Computed values

Formula & Space group & System & Method & Atomic volume [Å3/atom] & observed \\
\hline
Pt$_2$PdNiSi$_4$ & Pm & at 5 GPa & GGA-PBE & 14.1 & - \\
ScInAlN$_3$ & P3m1 & - & MACE-MPA-0+D3(BJ) (machine-learned potential) & 10.7 & - \\
zinc germanium nitride & P$\bar{6}$m2 & - & PBE+D3(BJ) & 12.9 & ZnGeN2 (Pna21): volume 11.40 Å³/atom (diffraction) \\
Cd$_5$S$_2$SeTe$_2$ & R3m & -2.25% uniaxial strain along [0001] & GGA-PBEsol & 28.7 & - \\
ordered InP$_{0.5}$Sb$_{0.5}$ & P3m1 & - & r2SCAN+D4 & 30.0 & - \\
TiPtS4 & P2/m & - & PBE+D3(BJ) & 18.2 & - \\
iron(II) oxide & R$\bar{3}$m & - & GGA-PBEsol & 9.2 & volume 10.07 Å³/atom (8 K, diffraction) \\
HfNb3Si3Ge & Pm & +1% uniaxial strain along [010] & PET-MAD-S 1.6 (machine-learned potential) & 16.0 & - \\
Ba$_2$ZrHfO$_6$ & P4/mmm & - & GGA-PBE & 15.0 & - \\
ordered Ge$_{0.8}$Sn$_{0.2}$ & I$\bar{4}$m2 & - & MS2 & 25.2 & - \\
Pd3Al7 & Im-3m & - & PET-OMat-S (machine-learned potential) & 16.9 & - \\
Lu$_2$Si$_3$N$_4$O$_3$ & P$\bar{4}$2$_1$m & - & MACE-MPA-0 (machine-learned potential) & 11.6 & - \\